DFT results

## orthorhombic GaTeI in Pnma, #62
r2SCAN+rVV10 results
ρ: 5.15 g/cm³
energy relative to the most stable decomposition products: -37 meV/atom
cohesive energy (E_coh): 2.82 eV/atom
measured: GaTeI (phase not stated): density = 4.75 g/cm³

## cubic Cs2HgFeC6N6 in Fm-3m, #225
r2SCAN+rVV10 results
compression modulus: 56 GPa

## monoclinic Ag5LaBa2S6 in C2/m, #12
r2SCAN+rVV10 results
enthalpy of formation: -1.27 eV/atom

## Na3EuCl6 in R-3
r2SCAN results
remark: the magnetic order is undecided
largest atom-resolved magnetic moment: 6.14 Bohr magnetons
J_s: 0.26 T
energy by which FM order is favored over the best competing order: 0.0 meV per magnetic atom

## rhombohedral Mo2SnHgS4 in R-3m, #166
r2SCAN+rVV10 results
ρ: 6.58 g/cm³
energy relative to the most stable decomposition products: 89 meV/atom
cohesive energy (E_coh): 4.22 eV/atom
total density of states (TDOS) at E_F: 0.21 per eV per atom

## cubic MgLa3 in Pm-3m, #221
PBE results
ρ: 5.43 g/cm³
energy relative to the most stable decomposition products: 33 meV/atom
cohesive energy (E_coh): 3.58 eV/atom
total density of states (TDOS) at E_F: 1.36 per eV per atom

## rhombohedral Zn4NaSb3 in R-3m, #166
PBE, from the elastic constants results
v_L (polycrystal): 3.05 km/s
S-wave velocity V_S of the polycrystalline aggregate: 1.59 km/s
Debye temperature θ_D calculated from elastic constants: 175 K

## monoclinic Nb2HfSr3O9 in C2/c, #15, bands: r2scan, kelvin: 600
r2SCAN+DMFT on the frontier bands at 600 K, paramagnetic results
paramagnetic gap from DMFT on the frontier bands: 0.0 eV

## rhombohedral FeMn2SbO6 in R3, #146
PBE results
volume: 11.4 Å3/atom

## AsSeI in C2
r2SCAN+rVV10 results
ρ: 5.18 g/cm³
energy relative to the most stable decomposition products: -19 meV/atom
cohesive energy (E_coh): 2.59 eV/atom

## Nb4Os2B3 in Pmma
r2SCAN results
calculated band gap E_g: 0.00 eV

## monoclinic CuBaBS3 in P21/c, #14
r2SCAN results
net magnetic moment μ: 0.00 μB per atom

## RbLiS in P4/nmm
r2SCAN results
volume: 23.6 Å3/atom
measured: volume = 23.67 Å³/atom (diffraction)

## triclinic Fe5KO6 in P1, #1
r2SCAN+U results
volume: 11.0 Å3/atom

## cubic BeLi6F8 in Fm-3m, #225
HSE06 results
enthalpy of formation: -3.08 eV/atom

## orthorhombic BiBaO2Cl in Cmcm, #63
HSE06 results
calculated minimum direct band gap: 4.36 eV
measured: band gap = 3.71 eV (powder, UV-vis diffuse reflectance)